DFT results

According to PBE, CdO4SnZn2 [Amm2] has a ΔH_f of -1.15 eV per atom.
According to HSE06@PBE, AlGaN2 [P4/mmm] (+1% uniaxial strain along [110], other dimensions held) has a theoretical band-gap energy of 2.27 eV.
At the PET-OMAD-S (machine-learned potential) level, V2AlC MAX phase [P63/mmc] (-1% biaxial strain in the (0001) plane) shows a ΔE vs. the undeformed cell of 2.526 meV per atom and a mean in-plane stress (negative in compression) of -3.534 GPa.
At the MACE-MPA-0 (machine-learned potential) level, N2OZr2 [Pnma] shows a ΔH_f of -2.07 eV per atom.
According to PBEsol, LuPt5 [P6/mmm] has a ΔH_f of -0.59 eV per atom.
At the r2SCAN level, Al3GaO6 [Cm] (+4.5% biaxial strain in the (010) plane) (remark: without LO-TO splitting) shows a top zone-centre optical mode of 759 cm⁻¹.
At the rev-vdW-DF2 level, ReSSe [P6_3mc] (remark: doubtful: it includes the strain energy of another functional's geometry) shows a ΔH_f of -0.25 eV per atom.
According to PBEsol, cubic BaO3Ti (-1.2% uniaxial strain along [110]) has a ΔE vs. the undeformed cell of 1.627 meV per atom and a tension-positive uniaxial stress of -3.614 GPa.
According to AM05, wurtzite CGe (started as wurtzite) (remark: doubtful: it includes the strain energy of another functional's geometry) has a ΔH_f of 0.39 eV per atom.
According to PBEsol, spinel Mn2O4Zn (+1.2% uniaxial strain along [001]) (remark: not the ground state) has a mean strain normal to the load axis of -0.331 %.
At the MACE-MPA-0 (machine-learned potential) level, O4SiTi [Cmmm] (-1% uniaxial strain along [001]) shows a V/N of 9.2 Å³/atom.
At the PET-MAD-S 1.6 (machine-learned potential) level, Si4TiV [Amm2] shows a ΔH_f of -0.43 eV per atom.
According to HSE06, NdS [Fm-3m] (+2.4% uniaxial strain along [001]) has a max. atomic spin moment m_s of 3.047 μB.
At the revPBE level, BiCuF4 [R-3m] shows a theoretical band-gap energy of 0.95 eV.
At the PBE level, AlMn8Zr3 [Cm] shows a V/N of 13.9 Å³/atom.
At the rev-vdW-DF2 level, S8SnTiW2 [P-6m2] shows a ΔH_f of -0.80 eV per atom.
At the RPBE level, CoPd3Ni2 [Amm2] shows a theoretical band-gap energy of 0.00 eV.
Measurements on Fe3Sn (P63/mmc) find an ordered moment of 2.2 μB (for Fe, saturation magnetisation). At the PBE level, Fe3Sn [Fm-3m] (spins alternating (110) planes) shows a density of states N(E) averaged over approximately E_F ± 0.4 eV of 1.217 states/eV per atom, a max. atomic spin moment m_s of 2.568 μB and a relative energy vs. the run started from ferromagnetic order of 145.9 meV per Fe atom.
According to HSE06, Hf2O8TiZr [Cmm2] has a theoretical band-gap energy of 4.11 eV.
According to rev-vdW-DF2, AgAuB2C2 [P-3m1] (-1% biaxial strain in the (0001) plane) has a theoretical band-gap energy of 0.00 eV.
At the PBEsol level, C6HfMo3Ta2 [Pm] (+5.4% shear strain between [001] and [010]) shows a density of states N(E) averaged over approximately E_F ± 0.4 eV of 0.380 states/eV per atom, a ΔE vs. the undeformed cell of 19.48 meV per atom and a shear stress τ of 11.01 GPa.
At the PBEsol level, Ge3N4 [I-43d] shows a theoretical band-gap energy of 1.89 eV.
When HgTe (F-43m) is measured, the shear modulus is 14.7 GPa, the Young's modulus is 39.4 GPa (290 K, Hill average from single-crystal stiffnesses), the Poisson's ratio is 0.344 (isotropic average of measured elastic constants) and the longitudinal speed of sound is 2.76 km/s (298 K). At the PBEsol level, rock-salt HgTe [Fm-3m] (started as R-3m) shows a density of states N(E) averaged over approximately E_F ± 0.2 eV of 0.559 states/eV per atom, a ⟨v_F⟩ of 8.730 10⁵ m/s, a Hill shear modulus of 19.58 GPa, a Hill Young's modulus E_H of 52.94 GPa, a Poisson's ratio (Hill) of 0.352 and a polycrystalline longitudinal sound velocity of 2.920 km/s.
Experiment gives Mg2GeO4 (Fd-3m) a volume of 10.01 Å³/atom (diffraction). At the MACE-MPA-0 (machine-learned potential) level, Mg2GeO4 [Fd-3m] shows a V/N of 10.5 Å³/atom.